Calculated properties

We ran MACE-MPA-0+D3(BJ) (machine-learned potential) on YCl3 (C2/m) and found that its volume per atom is 30.4 Å³/atom. When YCl3 (C2/m) is measured, the volume is 31.05 Å³/atom (diffraction). When neutral interstitial Cu (Cu_i) in ordered Sn0.375Ge0.625 (Amm2) (32-atom cell, Ge-rich growth conditions) is calculated with PBE, the E_f is 1.20 eV. We ran PBEsol on the (110) surface of NiSi (Pmmn) (11.0 Å film) and found that its surface energy per unit area is 1.14 J/m². When TiNbCN (P4/mmm) is calculated with WC, the DOS near EF (about ±0.2 eV) is 0.387 states/eV per atom and the mean magnitude of the group velocity on the Fermi surface is 7.122 10⁵ m/s. We ran revTPSS on N-site S (S_N) in In3NAs2 (P3m1) (1-in-4 replacement) and found that its DOS near EF (about ±0.4 eV) is 0.112 states/eV per atom. When Ta3CN2 (010) (Amm2) (18.5 Å thick) is calculated with PET-OMAD-S (machine-learned potential), the surface energy per unit area is 3.22 J/m². We ran PBE+D3(BJ) on In-site Si (Si_In) (site 4 of 4) in ordered InSe0.75S0.25 (P3m1) (1-in-16 replacement) and found that its unit-cell parameter a is 4.009 angstrom, its c-axis lattice parameter is 16.25 angstrom, its average of the 4 shortest interatomic distances from the doping site is 2.308 angstrom and its relative change in volume per atom is -0.868 %. When Sb-site Ge (Ge_Sb) in InAlNSb (R3m) (1-in-7 replacement) is calculated with r2SCAN, the substitutional energy is 0.16 eV. When In substituting for Ge (site 3 of 6) in Ge6SiC (P3m1) (1 in 24) is calculated with MACE-MPA-0 (machine-learned potential), the substitutional energy is 0.94 eV. When SnSeS (Imma) is calculated with r2SCAN, the arithmetic mean of the Voigt and Reuss shear moduli is 26.49 GPa, the VRH-averaged elastic modulus E is 65.39 GPa, the mixing energy relative to SnS2 and SnSe2 in the Fd-3m structure is 4.227 meV/atom, the Poisson's ratio (Hill) is 0.234, the polycrystalline longitudinal elastic wave velocity vl is 3.909 km s⁻¹ and the transverse wave speed cT in a polycrystalline solid is 2.303 km s⁻¹. When beta-Si3N4 (0001) (P6_3/m) (4.4 Å thick) is calculated with PBE, the electron affinity χ is 4.62 eV. In experiments on Si3N4 (amorphous), the electron affinity is 2 eV. When CdTiCl6 (C2) is calculated with PBE+D3(BJ), the average interlayer spacing is 5.786 angstrom. When ordered PdGe0.25Si0.75 (Pm) is calculated with PET-OMat-S (machine-learned potential), the volume per atom is 15.5 Å³/atom. When AlB2-type YB2 (P6/mmm) is calculated with PBEsol, the bulk modulus B0 is 173 GPa. We ran PBE on Hf2TiNb3N6 (P3m1) and found that its elastic modulus C33 is 580.7 GPa, its elastic modulus C44 is 116.2 GPa and its Poisson's ratio (Hill) is 0.265. When a thin film exposing the (010) face of WRuO4 (film thickness ca. 14 Å, Miller indices {110} in the underlying tetragonal lattice, S substitution at the outermost O positions) is calculated with r2SCAN+SOC, the DOS near EF (about ±0.2 eV) is 0.457 states/eV per atom. When a 2D sheet of ordered WS1.5Se0.5 (Pm) (1L) is calculated with HSE06@PBE, the calculated minimum direct energy gap is 2.344 eV. When Si-site Ge (Ge_Si) (10-fold site) in CoCuSi4 (R-3m) (+4.5% biaxial strain in the (0001) plane (cubic {111}), 1 in 16 substituted) is calculated with SCAN, the DOS near EF (about ±0.4 eV) is 0.316 states/eV per atom. We ran HSE06@PBE on ordered ZnS0.25Se0.5Te0.25 (P3m1) and found that its calculated bandgap energy is 1.27 eV. When the (100) surface of Zr3RhCu2 (Cmmm) (6.8 Å film) is calculated with PBEsol, the calculated bandgap energy is 0.00 eV. When marcasite FeTe2 is calculated with PBEsol, the volume per atom is 20.4 Å³/atom. Experimentally, FeTe2 (Pnnm) has a volume of 21.44 Å³/atom (diffraction). When a 2D sheet of GeSb2Te4 is calculated with WC (remark: doubtful), the electron affinity χ is 4.33 eV. When a 2D sheet of HfS2 (P6_3mc) (1L) is calculated with PBE+D3(BJ), the energy of cleavage is 0.37 J/m². We ran PBEsol on Ga-site Zn (Zn_Ga) (next to 4 P) in Ga3P2Sb (P3m1) (dopant: Zn, 16.7%) and found that its DOS near EF (about ±0.4 eV) is 0.166 states/eV per atom.